In experiments on Zn2Ba3As4 (C2/m), the volume is 28.08 Å³/atom (296 K, diffraction). At the PET-OMat-S+D3(BJ) (machine-learned potential) level, Zn2Ba3As4 (space group C2/m, #12) shows a V/N of 27.6 Å^3/atom.

At the PBE+D3(BJ) level, an AlAg(11-20) slab (space group P-6m2, #187) (8.9-Å-thick slab) shows a WF of 4.08 eV.